Calculated properties

crystal; symmetry; system; method; remark; ω_max(Γ) [1/cm]; observed
SnGeS2; R-3m; -; MACE-MPA-0 (machine-learned potential); without LO-TO splitting; 235; -
cubic Co₃LaB; Pm3̄m, no. 221; -; MACE-MPA-0 (machine-learned potential); without LO-TO splitting; 550; -
β-quartz SiO₂; -; (0001) biaxial strain, ε = -1.2%; GGA-PBE; without LO-TO splitting; 1175; unstrained SiO2 (P42/mnm): highest zone-centre phonon = 966.2 cm⁻¹ (Raman)
cubic NaH; Fm3̄m, no. 225; (001) biaxial strain, ε = +0.5%; GGA-PBEsol; without LO-TO splitting; 532; unstrained NaH (Fm-3m): highest zone-centre phonon = 500.3 cm⁻¹ (powder, zone-centre TO phonon)
tetragonal BiOCl; P4/nmm, no. 129; uniaxial strain ∥ [001]: -1%; PBE+D3(BJ); without LO-TO splitting; 463; -
tetragonal Zn₂HgTe₃; I4̄m2, no. 119; -; Stillinger-Weber (force field); without LO-TO splitting; 270; -
GaSe; -; 2D form, under an in-plane biaxial strain of +2.4%; GGA-PBE; without LO-TO splitting; 290; -
tetragonal Ca₄BiAs; I4mm, no. 107; -; MACE-MPA-0 (machine-learned potential); without LO-TO splitting; 210; -
rhombohedral BaGeO₃; R32, no. 155; -; MACE-MPA-0+D3(BJ) (machine-learned potential); without LO-TO splitting; 736; -
rhombohedral Zn₂SeTe; R3m, no. 160; (0001) biaxial strain, ε = +1%; PET-OMat-S (machine-learned potential); without LO-TO splitting; 196; -
WSSe; -; sheet; WC; without LO-TO splitting; 417; -
cubic ScN; Fm3̄m, no. 225; lattice fixed to that of TiN; GGA-PBE; without LO-TO splitting; 451; ScN (Fm-3m): highest zone-centre phonon = 340.7 cm⁻¹ (film, spectroscopic ellipsometry)